Calculations on InGa2AlAs4 (R3m) with DFT (PBE) yield a mean atomic volume of 25.1 A^3/atom. Calculations on Au3KS2 (C2/m) (+2.25% [001] uniaxial strain) with DFT (PBE) yield a mean atomic volume of 28.3 A^3/atom. Calculations on HfTeF2 (P4/mmm) with DFT (PBEsol) yield a mean atomic volume of 23.0 A^3/atom. Calculations on BaAg2ZrTe4 (Cmm2) with r2SCAN meta-GGA yield a mean atomic volume of 35.2 A^3/atom. With DFT (PBEsol), we obtain for SnZr3Hf4 (Pmm2) (-1% [010] uniaxial strain) a mean atomic volume of 21.7 A^3/atom. With SevenNet-0+D3(BJ) (machine-learned potential), we obtain for ZrAl2BaO6 (R32) a mean atomic volume of 10.9 A^3/atom. Calculations on Ge3Si (P3m1) (+1.2% [11-20] uniaxial strain) with DFT (PBEsol) yield a mean atomic volume of 22.3 A^3/atom. In the lab, unstrained LaC2 (I4/mmm) shows a volume of 16.95 Å³/atom (diffraction). With WC, we obtain for CaC2-type lanthanum dicarbide (+0.8% [001] uniaxial strain) a mean atomic volume of 16.5 A^3/atom. With DFT (PBEsol), we obtain for WZrO5 (I4mm) a mean atomic volume of 19.5 A^3/atom. In experiments on HfN (Fm-3m), the volume is 11.53 Å³/atom (diffraction). With DFT (PBEsol), we obtain for B3 hafnium nitride a mean atomic volume of 14.4 A^3/atom. In experiments on SrZrO3 (Pnma), the volume is 13.79 Å³/atom (diffraction). Calculations on cubic SrZrO3 (Pm-3m) with r2SCAN meta-GGA yield a mean atomic volume of 14.3 A^3/atom. With SevenNet-l3i5 (machine-learned potential), we obtain for CoRu3Mo2 (Cm) (+0.8% [010] uniaxial strain) a mean atomic volume of 14.2 A^3/atom. Calculations on cubic perovskite rubidium cadmium fluoride with PET-MAD-S 1.6 (machine-learned potential) yield a mean atomic volume of 17.1 A^3/atom. Calculations on Hf2Li4SiGeO10 (P-4m2) with MACE-MPA-0 (machine-learned potential) yield a mean atomic volume of 11.4 A^3/atom. Calculations on MoVN2 (P3m1) with DFT (PBEsol) yield a mean atomic volume of 9.1 A^3/atom. Calculations on Sr2TiFeO6 (Fm-3m) (+3% uniaxial strain along [110]) with r2SCAN meta-GGA yield a mean atomic volume of 11.8 A^3/atom. With PW91, we obtain for CsCl-type ruthenium monosilicide a mean atomic volume of 12.8 A^3/atom. Calculations on SnGe2Si2 (R3m) (at p = 1 GPa) with r2SCAN meta-GGA yield a mean atomic volume of 23.6 A^3/atom. Calculations on SnGeO4 (P-42_1m) with SevenNet-0 (machine-learned potential) yield a mean atomic volume of 11.1 A^3/atom. With DFT (PBEsol), we obtain for HfZrO4 (P21/m) (+0.5% uniaxial strain along [100]) a mean atomic volume of 11.0 A^3/atom. In experiments on SiZrO4 (I41/amd), the volume is 10.90 Å³/atom (diffraction). With MACE-MPA-0 (machine-learned potential), we obtain for SiZrO4 (P-4m2) a mean atomic volume of 10.6 A^3/atom. Calculations on TaRhSr4O8 (C2/m) with DFT (PBE) yield a mean atomic volume of 14.6 A^3/atom. With DFT (PBE), we obtain for InGa4As3Sb2 (Cm) a mean atomic volume of 27.8 A^3/atom. Calculations on Si3Ge3N8 (R3) (+4.5% [0001] uniaxial strain) with r2SCAN meta-GGA yield a mean atomic volume of 10.7 A^3/atom.